Simulation summary

Task: estimate the AM05 result for Ni3Te2 (Cmcm).
Answer: density of states within about 0.2 eV of the Fermi level 0.720 states/eV per atom

Task: estimate the WC result for SrCF (C2/m) (-1.5% biaxial strain in the (001) plane).
Answer: energy relative to the unstrained cell 2.616 meV/atom and mean in-plane stress, positive in tension -1.658 GPa

Task: estimate the LAK result for antiperovskite Sc3InN (Pm-3m) (at 4.5 GPa).
Answer: calculated band gap 0.0 eV

Q: What does r²SCAN give for Sr2RuFeO6 (C2/m) (-0.5% uniaxial strain along [100])?
A: The magnetic moment is 0.8 μB/atom.

Task: estimate the SevenNet-0 (machine-learned potential) result for KBaAs (P-62m).
Answer: formation energy -0.8 eV/atom

Task: estimate the PBEsol result for Co10FeCu (Cm).
Answer: density 9.360 g/cm³, mean distance to the nearest neighbour 2.437 Å, lattice constant a 4.938 Å, lattice constant b 7.984 Å, lattice constant c 6.499 Å and β of the conventional cell 101.1 °

Task: estimate the SOGGA result for Hf4Cu3 (I4/mmm).
Answer: formation energy -0.1 eV/atom

Q: What does TM give for YRuIn5 (P4/mmm)?
A: The volume is 22 Å³/atom.

Task: estimate the r2SCAN+rVV10 result for PdAuCu3 (C2/c).
Answer: volume 13 Å³/atom

Q: What does LDA give for ordered Ga0.5In1.5NSb (Pm)?
A: The density of states within about 0.2 eV of the Fermi level is 0.281 states/eV per atom.

Task: estimate the PET-OMAD-S (machine-learned potential) result for ordered Cd0.5Zn0.5S0.25Se0.75 (P3m1) (remark: without LO-TO splitting).
Answer: highest zone-center phonon 308 cm-1

Task: estimate the HSE06+D3 result for epsilon-InSe (P-6m2) (+3.6% uniaxial strain along [11-20], other dimensions held).
Answer: calculated smallest direct gap 0.925 eV, energy relative to the unstrained cell 7.715 meV/atom and uniaxial stress, positive in tension 2.224 GPa
In the lab, unstrained InSe (P-6m2) shows a band gap of 1.31 eV (4 K, near-band-edge photoluminescence peak).